{"formula": "L12 In₃Tm", "xc": "RPBE", "V/N [Å^3/atom]": 26, "measured": "volume 22.10 Å³/atom (diffraction)"}
{"formula": "CdI2-type nickel ditelluride", "xc": "BLYP", "V/N [Å^3/atom]": 27, "measured": "volume 22.94 Å³/atom (diffraction)"}
{"formula": "Li2GeO3", "sg": "Cmc21", "xc": "vdW-DF2", "V/N [Å^3/atom]": 11, "measured": "volume 10.66 Å³/atom (diffraction)"}
{"formula": "tetrahedrite Cu₁₂S₁₃Sb₄", "xc": "MS2", "V/N [Å^3/atom]": 19, "measured": "volume 19.00 Å³/atom (295 K, diffraction)"}